crystal	symmetry	theory	remark	result	measured
Al2O3 (aluminum oxide)	P63/mmc	AM05	-	average volume per atom 9 A^3/atom	Al2O3 (R-3c): volume 8.49 Å³/atom (298 K, diffraction)
BaCaO2	P4/mmm	r2SCAN	without LO-TO splitting	maximum zone-center phonon frequency (no LO-TO splitting) 358 1/cm	-